Computed values

r²SCAN predicts that Ta4FeS8 (F-43m) has a calculated band gap of 0.0 eV.
r2SCAN+rVV10 gives Al2TeSe (R3m) a hole mass (harmonic mean over directions) of 0.368 m_e.
HSE06@PBE predicts that BAlNP (R3m) ((0001) in-plane biaxial strain of +1%) has a calculated band gap of 1.7 eV.
GGA-PBEsol gives MnZn3 (P4/mmm) (+1.6% biaxial strain in the (001) plane) a strain normal to the (001) plane of -1.752 %.
Measurements on HfO2 (phase not stated) find a formation enthalpy of -271 kcal/mol (298 K). AM05 gives t-hafnium dioxide (remark: doubtful: it includes the strain energy of another functional's geometry) an energy of formation of -3.4 eV/atom.
GGA-PBEsol predicts that dichromium tritelluride (P-31c) (biaxially strained by +3% in the (0001) plane, cell otherwise fixed) (remark: doubtful) has an energy relative to the unstrained cell of 15.14 meV/atom.
GGA-PBEsol predicts that copper (Fm-3m) (uniaxial strain ∥ [111]: +2.4%) has a density of states within about 0.2 eV of the Fermi level of 0.299 states/eV per atom, a mean Fermi velocity of 10.84 10⁵ m/s and an energy relative to the unstrained cell of 3.195 meV/atom.
r²SCAN predicts that ZrTa2IrSi4 (Pm) has a density of states within about 0.2 eV of the Fermi level of 0.451 states/eV per atom.
GGA-PBE predicts that Al4SbAs3 (P-43m) ((001) in-plane biaxial strain of +1.5%) (remark: without LO-TO splitting) has a top optical phonon of 371 cm-1.
GGA-PBEsol gives TiWO5 (Pmn21) ((010) in-plane biaxial strain of -1%) a calculated smallest direct gap of 1.640 eV.
GGA-PBEsol gives Ta2O5 (Cmmm) (-0.8% biaxial strain in the (001) plane) an energy relative to the unstrained cell of 3.343 meV/atom and a mean in-plane stress, positive in tension of -4.981 GPa.
GGA-PBEsol gives Li2HgBi (F-43m) an energy of formation of -0.3 eV/atom.
LAK predicts that BaMgTe2O7 (Ama2) (uniaxial strain ∥ [100]: -1.5%) has a hole mass (harmonic mean over directions) of 1.667 m_e.
In experiments on LaTiO3 (orthorhombically distorted perovskite, Pnma), the ordered moment is 0.46 μB (for Ti, neutron scattering). revPBE gives lanthanum titanium trioxide (P3m1) a density of states within about 0.2 eV of the Fermi level of 0.450 states/eV per atom, a spin polarisation near the Fermi level of 98.89 % and a largest spin moment on one atom of 0.763 μB.
GGA-PBEsol gives Fe2Co3Pt3 (Fmmm) a density of states within about 0.2 eV of the Fermi level of 0.857 states/eV per atom, a spin polarisation near the Fermi level of -52.13 %, a shear modulus (Hill average) of 111.5 GPa, a Young's modulus (Hill average) of 288.4 GPa and a largest spin moment on one atom of 2.867 μB.
PW91 gives LiZnAlF6 (P312) a calculated smallest direct gap of 5.966 eV.